Simulation summary

DFT (r2SCAN) run on WMoRu2 (Pmm2, orthorhombic) finished: crystal density = 13.58 g/cm3, energy relative to competing phases = 187 meV/atom, energy of cohesion = 6.39 eV atom⁻¹, DOS(EF) = 0.71 per eV per atom
DFT (r2SCAN) run on Ba2CeO4 (Cmce, orthorhombic) finished: cell volume per atom = 19.0 Å^3/atom
r2SCAN+U run on NaMnFeF6 (P42nm, tetragonal) finished: maximum atomic magnetic moment μ_max = 4.22 μ_B, magnetic polarization J = 0.00 T, energy change from FM to the most stable non-FM ordering = -70.1 meV per magnetic atom; vs expt.: NaMnFeF6 (P321): ordered moment 4.7 μB (for Mn, 2 K, neutron powder diffraction)
DFT (PBE) run on Li3Ca2Mg (P63/mmc) finished: cell volume per atom = 27.6 Å^3/atom
DFT (r2SCAN) run on Cs3RbO2 (Pm, monoclinic) finished: cell volume per atom = 31.5 Å^3/atom
DFT (PBEsol) run on Bi2S3 (Pnma) finished: cell volume per atom = 23.2 Å^3/atom; vs expt.: volume 25.11 Å³/atom (diffraction)
r2SCAN+rVV10 run on WRuSn (F-43m) finished: cell volume per atom = 18.6 Å^3/atom
PBEsol+DMFT at 600 K with a fixed double counting, paramagnetic run on Au2TiIn (Fm-3m), double counting: fixed, kelvin: 600 finished: band gap of the paramagnetic state from DMFT = 0.0 eV, m*/m_band (DMFT) = 1.3, DMFT electronic specific heat coefficient per formula unit = 6.0 mJ/(mol K²), maximum persistent local moment μ_loc (one Cartesian component, paramagnetic DMFT) = 0.3 μ_B, largest DMFT instantaneous on-site magnetic moment (z component) = 1.68 μ_B